DFT results

DFT (r2SCAN) gives anatase HfO2 a r²SCAN fraction of the positive part of CTE(300 K) compensated by modes with γi < 0 of 44 % and a mean linear thermal expansion coefficient at 300 K within the full quasi-harmonic approximation (r2SCAN) of 1.8 10⁻⁶/K. When HfO2 (monoclinic, P21/c) is measured, the linear thermal expansion coefficient is 6.5 10⁻⁶/K (273 to 673 K).
DFT (r2SCAN) predicts that cubic MgO in F-43m, cubic has a r²SCAN fraction of the positive part of CTE(300 K) compensated by modes with γi < 0 of 11 % and a mean linear thermal expansion coefficient at 300 K within the full quasi-harmonic approximation (r2SCAN) of 5.4 10⁻⁶/K. In experiments on MgO (NaCl type, Fm-3m), the linear thermal expansion coefficient is 13.8 10⁻⁶/K.
DFT (r2SCAN) predicts that Cs2NaErF6 in Fm-3m has a r²SCAN fraction of the positive part of CTE(300 K) compensated by modes with γi < 0 of 0.00 % and a high-temperature limit of αK_T calculated with r²SCAN of 3.52 MPa/K.
DFT (r2SCAN) predicts that rhombohedral SmOF in R-3m, rhombohedral has a r²SCAN fraction of the positive part of CTE(300 K) compensated by modes with γi < 0 of 0.00 %, a mean linear thermal expansion coefficient at 300 K within the full quasi-harmonic approximation (r2SCAN) of 11.9 10⁻⁶/K, a highest linear thermal expansivity over all directions at 300 K from r2SCAN of 14.1 10⁻⁶/K, a minimum eigenvalue of the thermal expansion tensor at T = 300 K calculated with r2SCAN of 9.7 10⁻⁶/K and a spread of the three axial thermal expansion coefficients at 300 K (r2SCAN) of 4.4 10⁻⁶/K.
DFT (r2SCAN) predicts that tetragonal HfGeO4 in I4_1/amd, tetragonal has a r²SCAN fraction of the positive part of CTE(300 K) compensated by modes with γi < 0 of 20 % and a mean linear thermal expansion coefficient at 300 K within the full quasi-harmonic approximation (r2SCAN) of 2.8 10⁻⁶/K.
DFT (r2SCAN) gives orthorhombic Gd3GaO6 in Cmc2_1, orthorhombic a r²SCAN fraction of the positive part of CTE(300 K) compensated by modes with γi < 0 of 0.00 % and a mean linear thermal expansion coefficient at 300 K within the full quasi-harmonic approximation (r2SCAN) of 8.9 10⁻⁶/K. When it is measured, the linear thermal expansion coefficient is 9.76 10⁻⁶/K (polycrystal, 298 to 1273 K, high-temperature X-ray diffraction).
DFT (r2SCAN) predicts that γ-TaON has a r²SCAN fraction of the positive part of CTE(300 K) compensated by modes with γi < 0 of 38 % and a mean linear thermal expansion coefficient at 300 K within the full quasi-harmonic approximation (r2SCAN) of 2.0 10⁻⁶/K.
DFT (r2SCAN) predicts that IrO2 in Pa-3 has a r²SCAN fraction of the positive part of CTE(300 K) compensated by modes with γi < 0 of 0.00 %, a mean linear thermal expansion coefficient at 300 K within the full quasi-harmonic approximation (r2SCAN) of 3.9 10⁻⁶/K and a mean linear CTE mismatch with 11 × 10⁻⁶/K (300–1000 K, r2SCAN) of 5.9 10⁻⁶/K. When IrO2 (P42/mnm) is measured, the linear thermal expansion coefficient is 3.8 10⁻⁶/K (in the basal plane, 300 K).
DFT (r2SCAN) predicts that awaruite (FeNi3) has a r²SCAN fraction of the positive part of CTE(300 K) compensated by modes with γi < 0 of 0.00 %, a mean linear thermal expansion coefficient at 300 K within the full quasi-harmonic approximation (r2SCAN) of 10.9 10⁻⁶/K and an Eα² at 300 K (Young's modulus E, mean linear CTE α from r2SCAN) of 28.6 J/(m³ K²).
DFT (r2SCAN) predicts that La3Ga5O12 in Ia-3d has a r²SCAN fraction of the positive part of CTE(300 K) compensated by modes with γi < 0 of 0.00 % and a mean linear thermal expansion coefficient at 300 K within the full quasi-harmonic approximation (r2SCAN) of 7.4 10⁻⁶/K.
DFT (r2SCAN) predicts that orthorhombic CaSnO3 in Cmcm, orthorhombic has a r²SCAN fraction of the positive part of CTE(300 K) compensated by modes with γi < 0 of 0.00 % and a mean linear thermal expansion coefficient at 300 K within the full quasi-harmonic approximation (r2SCAN) of 9.4 10⁻⁶/K.
DFT (r2SCAN) gives orthorhombic Nd4Zn12PbSnGe4 in Pmm2, orthorhombic a r²SCAN fraction of the positive part of CTE(300 K) compensated by modes with γi < 0 of 0.00 %, a mean linear thermal expansion coefficient at 300 K within the full quasi-harmonic approximation (r2SCAN) of 21.4 10⁻⁶/K and an Eα² at 300 K (Young's modulus E, mean linear CTE α from r2SCAN) of 33.3 J/(m³ K²).
DFT (r2SCAN) gives Na5Tb4Si4O16F in I-4 a r²SCAN fraction of the positive part of CTE(300 K) compensated by modes with γi < 0 of 1 %, a mean linear thermal expansion coefficient at 300 K within the full quasi-harmonic approximation (r2SCAN) of 10.7 10⁻⁶/K and a mean linear CTE mismatch with 17 × 10⁻⁶/K at 300 K (r2SCAN) of 6.9 10⁻⁶/K.
DFT (r2SCAN) gives tetragonal MgCo2O4 in P4_122, tetragonal a r²SCAN fraction of the positive part of CTE(300 K) compensated by modes with γi < 0 of 0.00 % and a mean linear thermal expansion coefficient at 300 K within the full quasi-harmonic approximation (r2SCAN) of 6.1 10⁻⁶/K.
DFT (r2SCAN) predicts that Be2SiO4 in R-3 has a r²SCAN fraction of the positive part of CTE(300 K) compensated by modes with γi < 0 of 4 % and a mean linear thermal expansion coefficient at 300 K within the full quasi-harmonic approximation (r2SCAN) of 3.1 10⁻⁶/K. In the lab, Be2SiO4 (R-3) shows a linear thermal expansion coefficient of 6.4 10⁻⁶/K (phenacite).
DFT (r2SCAN) predicts that Mn2GaCr3Se8 in R-3m has a r²SCAN fraction of the positive part of CTE(300 K) compensated by modes with γi < 0 of 4 % and a mean linear thermal expansion coefficient at 300 K within the full quasi-harmonic approximation (r2SCAN) of 9.0 10⁻⁶/K.
DFT (r2SCAN) gives hexagonal ZnO in P6_3mc, hexagonal a r²SCAN fraction of the positive part of CTE(300 K) compensated by modes with γi < 0 of 33 % and a mean linear thermal expansion coefficient at 300 K within the full quasi-harmonic approximation (r2SCAN) of 3.9 10⁻⁶/K. When ZnO (hexagonal, P63mc) is measured, the linear thermal expansion coefficient is 4 10⁻⁶/K (single crystal, whisker).
DFT (r2SCAN) predicts that orthorhombic RbNaMgCl4 in Pnma, orthorhombic has a r²SCAN fraction of the positive part of CTE(300 K) compensated by modes with γi < 0 of 3 %.
DFT (r2SCAN) gives tetragonal MnNiAl2 in I4/mmm, tetragonal a r²SCAN fraction of the positive part of CTE(300 K) compensated by modes with γi < 0 of 0.00 % and a mean linear thermal expansion coefficient at 300 K within the full quasi-harmonic approximation (r2SCAN) of 17.5 10⁻⁶/K.